Crystal & Symmetry & System & Functional & Remark & Result & experiment \\
\hline
monoclinic In4AlGa3N7P & Pm, No. 6 & +4.5% (001) biaxial strain & DFT-PBE & - & longest distance from P to its first shell of neighbours 2.510 Å; strain normal to the (001) plane -3.386 % & - \\
wurtzite CdS & - & - & HSE06@PBE & - & calculated band gap 1.99 eV & band gap 2.53 eV (wurtzite, 300 K) \\
tetragonal CsSnClBr2 & P4/mmm, No. 123 & - & DFT-PBE & - & elastic constant C33 47.73 GPa; elastic constant C44 5.77 GPa & - \\
L10 AuPd & - & - & EAM (force field) & - & volume 15.8 Å³ per atom & - \\
Zn2InAl3O8 & R-3m & at 8 GPa & r2SCAN+D3(BJ) & - & hole mass (harmonic mean over directions) 1.748 m_e & - \\
tetragonal SrZrO2Te & P4/mmm, No. 123 & - & r2SCAN+D3(BJ) & - & calculated band gap 2.02 eV & - \\
orthorhombic VRuO4 & Cmmm, No. 65 & - & DFT-PBEsol & - & density of states within about 0.2 eV of the Fermi level 0.586 states/eV per atom & - \\
rhombohedral InBAsSb & R3m, No. 160 & - & MACE-MPA-0 (machine-learned potential) & - & elastic constant C44 18.61 GPa; Poisson's ratio (Hill average) 0.335; Vickers hardness (empirical estimate) 3.145 GPa; longitudinal speed of sound in a polycrystal 3.870 km/s; transverse speed of sound in a polycrystal 1.928 km/s; elastic Debye temperature 223.7 K & - \\
orthorhombic PbMoO3Se & Amm2, No. 38 & - & DFT-PBEsol & - & density of states within about 0.2 eV of the Fermi level 0.219 states/eV per atom; spin polarisation near the Fermi level 13.49 %; largest spin moment on one atom 0.140 μB & - \\
rhombohedral In5Sn & R32, No. 155 & -1% (0001) biaxial strain & DFT-PBEsol & - & lattice constant a 5.745 Å; lattice constant c 16.17 Å; density 7.465 g/cm³; mean distance to the nearest neighbour 3.276 Å; shortest distance from In to its first shell of neighbours 3.269 Å; longest distance from In to its first shell of neighbours 3.341 Å & - \\
tetragonal Ti2Mo2Co5Ni & P4/mmm, No. 123 & - & WC & - & density of states within about 0.2 eV of the Fermi level 1.048 states/eV per atom; spin polarisation near the Fermi level 5.00 %; largest spin moment on one atom 1.332 μB & - \\
orthorhombic PbH4 & Cmcm, No. 63 & - & DFT (LDA) & - & volume 10.7 Å³ per atom & - \\
orthorhombic In6Ga2Te7S & Amm2, No. 38 & at 3 GPa & DFT (r2SCAN) & - & longest distance from In to its first shell of neighbours 3.512 Å; change in volume -10.09 % & - \\
monoclinic ZrWGe2Si2 & C2, No. 5 & - & DFT (r2SCAN) & - & mean distance from the Zr site to its 14 nearest neighbours 2.965 Å & - \\
monoclinic Li2CuO2 & C2/c, No. 15 & -1% [100] uniaxial strain & DFT (LDA) & - & energy relative to the unstrained cell 0.495 meV/atom & - \\
In6Sb5Bi & P-4m2 & - & DFT (r2SCAN) & - & calculated band gap 0.00 eV & - \\
Mg7V & I4/mmm & - & PET-OMat-S (machine-learned potential) & doubtful & shear modulus (Hill average) 16.24 GPa; Young's modulus (Hill average) 43.66 GPa; Poisson's ratio (Hill average) 0.344; longitudinal speed of sound in a polycrystal 5.662 km/s; transverse speed of sound in a polycrystal 2.762 km/s; elastic Debye temperature 332.0 K & - \\
CaMnO3 & I4/mcm & - & DFT-PBE & - & calculated smallest direct gap 0.576 eV & CaMnO3 (Pnma): band gap 1.55 eV (onset of optical conductivity) \\
rhombohedral Cu2SnMoSe6 & R3, No. 146 & - & RPBE & doubtful: it includes the strain energy of another functional's geometry & formation energy -0.13 eV per atom & - \\
monoclinic Ga4SnO8 & C2/m, No. 12 & - & DFT-PBE & - & lattice constant a 12.34 Å; lattice constant b 3.138 Å; lattice constant c 9.726 Å; density 5.557 g/cm³; mean distance to the nearest neighbour 1.913 Å; β of the conventional cell 123.5 ° & - \\
TaTi3Si4 & Pmmm & - & PET-MAD-S 1.6 (machine-learned potential) & - & lowest optical phonon at the zone centre (negative if imaginary) 38.33 cm⁻¹ & - \\
orthorhombic Al4Sb3As & Amm2, No. 38 & +1.6% (001) biaxial strain & DFT-PBE & - & lattice constant a 4.391 Å; lattice constant b 8.781 Å; lattice constant c 12.02 Å; density 3.926 g/cm³; mean distance to the nearest neighbour 2.614 Å; shortest distance from Al to its first shell of neighbours 2.550 Å & - \\
rhombohedral TaNbC2 & R-3m, No. 166 & - & PET-MAD-S 1.6 (machine-learned potential) & without LO-TO splitting & highest zone-center phonon 609 cm⁻¹ & - \\
tetragonal FeGa2Se4 & I-42m, No. 121 & - & DFT-PBE & - & magnetic moment 0.00 μB per atom & - \\
trigonal TiPt3S6Se2 & P3m1, No. 156 & (0001) in-plane biaxial strain of +2.4%, no out-of-plane cell relaxation & vdW-DF & doubtful & density of states within about 0.4 eV of the Fermi level 0.225 states/eV per atom & - \\
LiGa & Fd-3m & - & DFT (r2SCAN) & without LO-TO splitting & highest zone-center phonon 360 cm⁻¹ & - \\
RbLaCuO3 & Imm2 & at 6 GPa & DFT-PBEsol & - & lattice constant a 3.565 Å; lattice constant b 3.972 Å; lattice constant c 12.21 Å; density 6.452 g/cm³; mean distance to the nearest neighbour 2.084 Å; shortest distance from La to its first shell of neighbours 2.215 Å & - \\
CrOBr & - & two-dimensional crystal, +3% in-plane biaxial strain & optB86b-vdW & - & ionization energy 5.57 eV & - \\
hexagonal MoN & P6_3/mmc, No. 194 & +0.8% (0001) biaxial strain & DFT (r2SCAN) & - & volume 10.1 Å³ per atom & unstrained MoN (P63mc): volume 10.01 Å³/atom (diffraction) \\
tetragonal Ba3Ti2SnO9 & P4/mmm, No. 123 & at 8 GPa & DFT-PBE & doubtful & hole mass (harmonic mean over directions) 1.168 m_e & - \\
orthorhombic AlGaB2N4 & Amm2, No. 38 & - & GW (G₀W₀@PBEsol) & - & calculated smallest direct gap 4.554 eV & - \\
InGa2PAs2 & P3m1 & +3% uniaxial strain along [11-20] & PET-OMat-S (machine-learned potential) & without LO-TO splitting & highest zone-center phonon 310 cm⁻¹ & - \\